Calculated properties

Task: estimate the MS0 result for a substitutional Mo impurity at the Cd site in cinnabar-type CdTe (1 of 12 replaced).
Answer: total spin moment per cell 2.001 Bohr magnetons and largest local magnetic moment (spin contribution) 1.714 Bohr magnetons

Q: What does rMS-RPBEl give for a substitutional I impurity at the S site (site 2 of 3) in As2S5 [C2/c, No. 15] (1 of 20 replaced)?
A: The total spin moment per cell is 0.998 Bohr magnetons and the largest local magnetic moment (spin contribution) is 0.167 Bohr magnetons.

Q: What does PBEsol give for inverse trirutile WV2O6?
A: The total spin moment per cell is 7.068 Bohr magnetons and the largest local magnetic moment (spin contribution) is 1.254 Bohr magnetons.
Experiment gives it an ordered moment of 0.9 μB (for V, neutron powder diffraction).

Q: What does r2SCAN+D3(BJ)-ATM give for K substituting for Ra in Ra2YOsO6 [Fm-3m] (1 in 8) (remark: not the ground state)?
A: The total spin moment per cell is 11 Bohr magnetons and the largest local magnetic moment (spin contribution) is 1.454 Bohr magnetons.

Task: estimate the r2SCAN result for a substitutional Fe impurity at the Pt site (site 2 of 2) in a sheet of HfPt3Se8 (1 of 9 replaced).
Answer: total spin moment per cell 1.993 Bohr magnetons and largest local magnetic moment (spin contribution) 2.094 Bohr magnetons

Task: estimate the r2SCAN+rVV10 result for a neutral In monovacancy (site 3 of 3) in ordered In0.6Al0.4P0.8Sb0.2 [Cm, No. 8] (calculated in a cell of 30 atoms) (remark: doubtful).
Answer: total spin moment per cell 1.022 Bohr magnetons

Q: What does LDA give for a substitutional Y impurity at the Nb site in rhombohedral perovskite KNbO3 (1 of 7 replaced)?
A: The total spin moment per cell is 1.999 Bohr magnetons and the largest local magnetic moment (spin contribution) is 0.204 Bohr magnetons.

Task: estimate the Hartree-Fock result for a neutral Cr interstitial in CuGaCr4S8 [F-43m] (28-atom cell) (remark: not the ground state).
Answer: total spin moment per cell 30 Bohr magnetons and largest local magnetic moment (spin contribution) 3.836 Bohr magnetons